DFT results

tetragonal W2HfCN2 (I4/mmm); MACE-MPA-0 (machine-learned potential); volume 10.8 Å³ per atom
D019 Fe3Sn (P63/mmc); PBE; volume 13.9 Å³ per atom [experiment: volume 13.98 Å³/atom (diffraction)]
iron selenide (FeSe), sheet, under an in-plane biaxial strain of -1.5%; PBE (remark: doubtful); lowest optical phonon at the zone centre (negative if imaginary) 143.5 cm⁻¹
trigonal LiAuSn2 (P-3m1), uniaxial strain ∥ [0001]: -1.5%; r2SCAN; density of states within about 0.2 eV of the Fermi level 0.333 states/eV per atom; mean Fermi velocity 10.16 10⁵ m/s